Within r2SCAN+D3(BJ), β-bismuth monoiodide in C2/m (-0.5% biaxial strain in the (100) plane) is found to have a lattice constant a of 14.90 Å, a lattice constant b of 4.356 Å, a lattice constant c of 10.55 Å, a density of 6.868 g/cm³, a mean distance to the nearest neighbour of 3.079 Å and a shortest distance from I to its first shell of neighbours of 3.109 Å. Experiment gives BiI (beta, monoclinic base-centred, C2/m) a = 14.353, b = 4.423, c = 10.476 Å (single crystal, 296 K, single-crystal X-ray diffraction, on the paper's own axes).

Within PET-OMat-S (machine-learned potential), the zirconium hafnium germanide ZrHfGe2 in Immm is found to have a formation energy of -0.54 eV per atom.

Within PBE, Cd4Mg2S5Te in P3m1 is found to have an elastic Debye temperature of 227.7 K.

MoSSe in P-6m2 was studied in GW (G₀W₀@PBEsol), where its theoretical band gap equals 1.05 eV. Measurements on MoSSe (P3m1) find an optical gap of 1.68 eV (film, 1 layer, photoluminescence).

Within PBE, MgZrRuIn intermetallic in P4mm (+1.5% uniaxial strain along [110]) is found to have a density of states within about 0.2 eV of the Fermi level of 0.490 states/eV per atom and a mean Fermi velocity of 4.283 10⁵ m/s.

Al5 As4 Sb1 in I-4m2 (+1% biaxial strain in the (001) plane) was studied in PBEsol, where its volume equals 24.3 Å³ per atom.

GaAlNP in Pmm2 (+2% biaxial strain in the (001) plane, other dimensions held) was studied in PBE, where its energy relative to the unstrained cell equals 9.426 meV/atom and its mean in-plane stress, positive in tension equals 4.878 GPa.

Within MEAM (force field), MnCoNi2 in Pmmm (+0.5% biaxial strain in the (010) plane) is found to have an energy relative to the unstrained cell of 0.356 meV/atom and a mean in-plane stress, positive in tension of 1.003 GPa.

Within r²SCAN, Mn2 Se1 Te1 in C222 is found to have an electron effective mass of 0.85 electron masses.

AuZr2 in I4/mmm was studied in PBE, where its density equals 9.860 g/cm³, its mean distance to the nearest neighbour equals 2.997 Å, its lattice constant a equals 3.309 Å, its lattice constant c equals 11.67 Å and its mean distance from the Au site to its 12 nearest neighbours equals 3.101 Å. Measurements on AuZr2 (I4/mmm) find a = 3.28, c = 11.6 Å (C11b).

C15 Mg2La was studied in r²SCAN, where its formation energy equals -0.16 eV per atom.

TaRe intermetallic in Cmmm (+1% uniaxial strain along [010], other dimensions held) was studied in r²SCAN, where its density of states within about 0.2 eV of the Fermi level equals 0.460 states/eV per atom and its mean Fermi velocity equals 7.326 10⁵ m/s.

HgZn5Te6 in Cm was studied in PBEsol, where its electron effective mass equals 0.06 electron masses.

InSb3Te6 in Cm was studied in r2SCAN+D3(BJ), where its lattice constant a equals 20.70 Å, its lattice constant b equals 4.280 Å, its lattice constant c equals 7.366 Å, its density equals 6.390 g/cm³, its mean distance to the nearest neighbour equals 2.983 Å and its β of the conventional cell equals 97.31 °.

Within WC, the lanthanum lutetium oxide La3LuO6 in R-3 is found to have an electron effective mass of 0.55 electron masses.

Mn2AuZn intermetallic in P4/mmm (+1.12% shear strain between [001] and [110]) was studied in PBEsol, where its mean distance to the nearest neighbour equals 2.638 Å, its shortest distance from Zn to its first shell of neighbours equals 2.626 Å and its longest distance from Zn to its first shell of neighbours equals 3.188 Å.